{"compound": "Li2TaPO6", "space_group": "R-3", "method": "r²SCANh", "calculated min. direct gap [eV]": 5.198}
{"compound": "vacancy-ordered double perovskite K2TiCl6", "method": "WC", "remark": "doubtful", "me* [m_0]": 2.10}
{"compound": "WGa2B2 (tungsten gallium boride)", "space_group": "Imm2, orthorhombic", "system": "under biaxial strain of -2.4% in the (100) plane", "method": "GGA-PBE", "remark": "doubtful", "density of states within about 0.2 eV of the Fermi energy [states/eV per atom]": 0.061, "ΔE vs. the undeformed cell [meV atom⁻¹]": 16.74}
{"compound": "Hg2Mn3VO8 (mercury manganese vanadium oxide)", "space_group": "P-1, triclinic", "method": "PBE+U", "cell volume per atom [Å³ per atom]": 13.0}
{"compound": "wurtzite BeO", "space_group": "P63mc", "system": "+3.6% biaxial strain in the (0001) plane, other dimensions held", "method": "GGA-PBE", "calculated band-gap energy [eV]": 6.63, "experimental value": "unstrained BeO (P63mc): band gap = 10.6 eV"}
{"compound": "monoclinic InSe", "system": "+2.25% biaxial strain parallel to (010), zero out-of-plane strain", "method": "HSE06@PBE", "calculated band-gap energy [eV]": 0.97, "experimental value": "unstrained InSe (phase not stated): band gap = 1.2 eV (direct, bulk)"}
{"compound": "W4Ag3 intermetallic", "space_group": "Fmm2, orthorhombic", "method": "RPBE", "density of states within about 0.2 eV of the Fermi energy [states/eV per atom]": 0.591}
{"compound": "Cu3 S2 Se2 V1", "space_group": "Cmm2, orthorhombic", "system": "under biaxial strain of +2.4% in the (010) plane", "method": "r²SCAN", "lattice parameter along the a axis [Å]": 7.801, "b-axis lattice constant [Å]": 7.758, "cell length c [Å]": 5.607, "calculated density [g/cm3]": 4.538, "average nearest-neighbor distance [Å]": 2.275, "minimum first-shell distance around Se [Å]": 2.341}
{"compound": "ordered W0.75Mo0.25O3", "space_group": "P4mm, tetragonal", "method": "PET-OMat-S (machine-learned potential)", "minimum optical phonon frequency ω_min at the Γ point (imaginary modes negative) [cm-1]": -152.0}
{"compound": "Ga2 Ge1 O6 Zn1", "space_group": "P-6m2, hexagonal", "method": "GGA-PBEsol", "cell volume per atom [Å³ per atom]": 10.8}
{"compound": "MgCu2-type SrAl2", "method": "SevenNet-l3i5 (machine-learned potential)", "Voigt–Reuss–Hill shear modulus [GPa]": 21.73, "E_VRH [GPa]": 56.74, "elastic stiffness constant C11 [GPa]": 80.99, "elastic stiffness constant C12 [GPa]": 32.43, "elastic stiffness constant C44 [GPa]": 20.18, "ν (Hill average)": 0.305}
{"compound": "ordered Sc0.25In0.75N", "space_group": "Pm, monoclinic", "method": "r²SCAN", "lattice parameter along the a axis [Å]": 5.647, "b-axis lattice constant [Å]": 3.548, "cell length c [Å]": 6.128, "calculated density [g/cm3]": 6.025, "average nearest-neighbor distance [Å]": 2.134, "lattice parameter β (conventional cell) [degrees]": 90.03}
{"compound": "GaAlNAs", "space_group": "Pmm2", "system": "+0.75% uniaxial strain along [100]", "method": "PET-OMat-S (machine-learned potential)", "cell volume per atom [Å³ per atom]": 16.6}
{"compound": "AgIn intermetallic", "space_group": "R-3m, rhombohedral", "system": "under biaxial strain of +1% in the (0001) plane", "method": "LDA", "density of states within about 0.2 eV of the Fermi energy [states/eV per atom]": 0.346, "mean Fermi speed [10⁵ m/s]": 11.94}
{"compound": "Rh2O3 (rhodium oxide)", "space_group": "R-3c, rhombohedral", "system": "under biaxial strain of +1.5% in the (10-10) plane", "method": "GGA-PBE", "me* [m_0]": 2.41}
{"compound": "Co3Fe intermetallic", "space_group": "P-3m1, trigonal", "method": "GGA-PBE", "calculated density [g/cm3]": 8.721, "average nearest-neighbor distance [Å]": 2.486, "lattice parameter along the a axis [Å]": 2.500, "cell length c [Å]": 8.181, "average distance from the Fe site to its 12 nearest neighbors [Å]": 2.513}
{"compound": "PbTaGe2", "space_group": "Pmm2", "method": "PET-OMAD-S (machine-learned potential)", "minimum optical phonon frequency ω_min at the Γ point (imaginary modes negative) [cm-1]": -78.11}
{"compound": "HfSnS4 (hafnium tin sulfide)", "space_group": "Cmmm, orthorhombic", "method": "GGA-PBE", "formation enthalpy [eV atom⁻¹]": -0.83}
{"compound": "Ir2GaBi intermetallic", "space_group": "P-6m2, hexagonal", "method": "GGA-PBEsol", "density of states within about 0.2 eV of the Fermi energy [states/eV per atom]": 0.427, "mean Fermi speed [10⁵ m/s]": 6.428}
{"compound": "phenacite-type Ge3N4", "method": "GLLB-SC", "calculated band-gap energy [eV]": 3.08}
{"compound": "Ba1 F1 H1", "space_group": "F-43m, cubic", "method": "GGA-PBEsol", "incompressibility [GPa]": 46}
{"compound": "NiCl2 (nickel chloride)", "space_group": "R-3m, rhombohedral", "system": "with the lattice vectors of NiBr2", "method": "vdW-DF-C09", "calculated band-gap energy [eV]": 0.97, "experimental value": "unstrained NiCl2 (R-3m): band gap = 4.7 eV (single crystal, 100 K, photoconductivity)"}
{"compound": "CdSnO3 (cadmium tin oxide)", "space_group": "R32, rhombohedral", "system": "under biaxial strain of +1% in the (11-20) plane", "method": "HSE06@PBE", "calculated min. direct gap [eV]": 1.849, "experimental value": "unstrained CdSnO3 (Pnma): optical gap = 3.0 eV (at an unstated temperature)"}
{"compound": "ordered Hf0.5Zr0.5Se2", "space_group": "Pmmn, orthorhombic", "method": "GGA-PBE", "calculated band-gap energy [eV]": 0.30}
{"compound": "PtGe (platinum germanide)", "space_group": "F-43m, cubic", "method": "GGA-PBEsol", "cell volume per atom [Å³ per atom]": 21.4, "experimental value": "PtGe (Pnma): volume = 16.14 Å³/atom (diffraction)"}
{"compound": "ZrSiO4", "space_group": "F-43m", "method": "r²SCAN", "formation enthalpy [eV atom⁻¹]": -3.20, "experimental value": "ZrSiO4 (zircon, I41/amd): formation enthalpy = -2023.8 kJ/mol (298 K)"}
{"compound": "Zn4SeTe3", "space_group": "I-42m", "method": "Stillinger-Weber (force field)", "cell volume per atom [Å³ per atom]": 26.9}
{"compound": "C2 Ge1 Pb2", "space_group": "R3m, rhombohedral", "method": "TPSS", "remark": "doubtful: it includes the strain energy of another functional's geometry", "formation enthalpy [eV atom⁻¹]": 1.05}
{"compound": "B2 RuAl", "space_group": "Pm-3m", "method": "r²SCAN", "incompressibility [GPa]": 224, "experimental value": "bulk modulus = 208 GPa"}
{"compound": "AgCuCl2 (silver copper chloride)", "space_group": "P3m1, trigonal", "system": "with the lattice vectors of AgCuBr2", "method": "LDA", "remark": "without LO-TO splitting", "top zone-centre optical mode [cm-1]": 214}
{"compound": "KFe2BiAs (potassium iron bismuth arsenide)", "space_group": "I4mm, tetragonal", "method": "GGA-PBEsol", "cell volume per atom [Å³ per atom]": 21.3}
{"compound": "fcc Ni", "method": "CHGNet 0.3.0 (machine-learned potential)", "cell volume per atom [Å³ per atom]": 10.7, "experimental value": "volume = 10.94 Å³/atom (293 K, diffraction)"}